Benchmark for VP2O7 (P21)

Volume: calculated: PBE+U 13.12 Å³/atom; MACE-MPA-0+D3(BJ) (machine-learned potential) 12.93 Å³/atom; DFT (PBE) 13.12 Å³/atom; r2SCAN meta-GGA 12.57 Å³/atom; r2SCAN+rVV10 12.32 Å³/atom; SevenNet-0 (machine-learned potential) 13.27 Å³/atom; r2SCAN+U 12.58 Å³/atom | lab: 12.38 Å³/atom (diffraction)